* MgZn2O3 (I4/mmm), at 3 GPa: HSE06 calculated smallest valence-to-conduction band gap at the same k-point 4.572 eV; vs lab value: MgZn2O3 (alloy, P63mc): band gap 3.99 eV (film, optical transmission)
* Pb3S2Te (P-3m1): r²SCAN+rVV10 calculated smallest valence-to-conduction band gap at the same k-point 0.819 eV
* In2Ga3BP6 (Pmm2): vdW-DF2 calculated smallest valence-to-conduction band gap at the same k-point 0.395 eV
* BeAg2SnTe4 (I-42m): HSE06 (remark: doubtful) calculated smallest valence-to-conduction band gap at the same k-point 0.364 eV